DFT results

Task: estimate the DFT-PBEsol result for trigonal PdAuNiSn₂ intermetallic [P3m1].
Answer: atomic volume 18.1 A^3/atom

Q: What does DFT (r2SCAN) give for HfRh2AsP [P-3m1] (2 + 2 superlattice)?
A: The atomic volume is 16.3 A^3/atom.

Q: What does DFT-PBEsol give for Hf2Zr2CuZnGa2 [R-3m] (2 + 2 superlattice)?
A: The atomic volume is 17.5 A^3/atom.

Q: What does PET-OMat-S (machine-learned potential) give for AuIn2Sn2Sb [P2/m] (1 + 1 superlattice)?
A: The atomic volume is 28.9 A^3/atom.

Q: What does MACE-MPA-0 (machine-learned potential) give for Mn10FeCo [Cmmm] (1 + 1 superlattice)?
A: The atomic volume is 11.0 A^3/atom.

Task: estimate the rigid-ion Morse (force field) result for tetragonal O4 Si1 Sn1 [I-4m2].
Answer: atomic volume 11.1 A^3/atom

Task: estimate the DFT-PBEsol result for monoclinic Ga1 In3 S2 Se2 [Pm].
Answer: atomic volume 23.6 A^3/atom

Q: What does DFT-PBEsol give for monoclinic Co2 Ge1 La1 Si1 Zr1 [P2/c] (2:2 superlattice)?
A: The atomic volume is 17.4 A^3/atom.

Task: estimate the DFT-PBEsol result for orthorhombic W₂IrPt₅ intermetallic [Amm2].
Answer: atomic volume 15.0 A^3/atom

Task: estimate the HISS result for orthorhombic PtPdNiGa intermetallic [Pmmm].
Answer: atomic volume 13.9 A^3/atom

Q: What does PET-OMat-S (machine-learned potential) give for cubic HfFeIrAl intermetallic [F-43m]?
A: The atomic volume is 14.7 A^3/atom.

Task: estimate the DFT-PBEsol result for orthorhombic Hf₂CoPd intermetallic [Amm2].
Answer: atomic volume 16.7 A^3/atom

Q: What does DFT-PBEsol give for PtCu3 [Pm-3m]?
A: The atomic volume is 12.4 A^3/atom.

Q: What does r2SCAN+SOC give for monoclinic ZrTiPt₂Si₄ (zirconium titanium platinum silicide) [C2/m] (2:2 superlattice)?
A: The atomic volume is 15.9 A^3/atom.

When Re1 S1 Te1 (F-43m) is measured, the volume is 21.11 Å³/atom (296 K, diffraction).
Q: What does DFT-PBEsol give for cubic Re1 S1 Te1 [F-43m]?
A: The atomic volume is 21.0 A^3/atom.

Task: estimate the PET-OMat-S (machine-learned potential) result for monoclinic Ca2 Cu2 La1 Sc1 Se6 [Pm] (1:1 superlattice).
Answer: atomic volume 24.3 A^3/atom

Task: estimate the SevenNet-0 (machine-learned potential) result for orthorhombic Ga4 Ge1 La2 Pd2 Si1 [Pmm2] (1:1 superlattice).
Answer: atomic volume 19.8 A^3/atom

Task: estimate the vdW-DF3-opt1 result for LiTlBr4 [C2/m].
Answer: atomic volume 27.5 A^3/atom

When VB (Cmcm) is measured, the volume is 9.43 Å³/atom (diffraction).
Task: estimate the PET-OMAD-S (machine-learned potential) result for CrB-type VB [Cmcm].
Answer: atomic volume 8.9 A^3/atom

Q: What does DFT (r2SCAN) give for orthorhombic Ge1 Li4 Si1 Te6 [Pmm2] (1:1 superlattice)?
A: The atomic volume is 30.0 A^3/atom.

Task: estimate the DFT (r2SCAN) result for full-Heusler MnCo₂Ge.
Answer: atomic volume 11.5 A^3/atom

Q: What does DFT-PBEsol give for rhombohedral NaTbSe₂ (sodium terbium selenide) [R-3m]?
A: The atomic volume is 25.2 A^3/atom.

Task: estimate the SCAN+rVV10 result for hexagonal TiCuAu intermetallic [P6/mmm] (1:1 superlattice).
Answer: atomic volume 14.8 A^3/atom

Q: What does PET-MAD-S 1.6 (machine-learned potential) give for orthorhombic Cs1 Cu2 Rb1 S1 Se1 [Amm2] (1:1 superlattice)?
A: The atomic volume is 33.7 A^3/atom.

Q: What does SevenNet-0 (machine-learned potential) give for MgZnSn2Sb4 [I-4] (1 + 1 superlattice)?
A: The atomic volume is 34.3 A^3/atom.

Task: estimate the TM result for cubic Zn₂C (zinc carbide) [Fm-3m].
Answer: atomic volume 11.3 A^3/atom

Q: What does DFT-PBEsol give for orthorhombic HfSnPb intermetallic [Amm2] (1:1 superlattice)?
A: The atomic volume is 23.3 A^3/atom.

Task: estimate the DFT (r2SCAN) result for ZrTaV4 [Pmma] (2 + 2 superlattice).
Answer: atomic volume 15.7 A^3/atom

Task: estimate the r2SCAN0 result for tetragonal Ag2 As1 Mg2 P1 [P4mm] (1:1 superlattice).
Answer: atomic volume 18.1 A^3/atom

Task: estimate the PET-OMat-S (machine-learned potential) result for cubic RbBaP (rubidium barium phosphide) [F-43m].
Answer: atomic volume 39.9 A^3/atom

Q: What does DFT-PBEsol give for cubic Y₂AuMg intermetallic [Fm-3m]?
A: The atomic volume is 23.8 A^3/atom.

Q: What does DFT (r2SCAN) give for LaCoInGaBi [Pmm2] (2 + 2 superlattice)?
A: The atomic volume is 24.2 A^3/atom.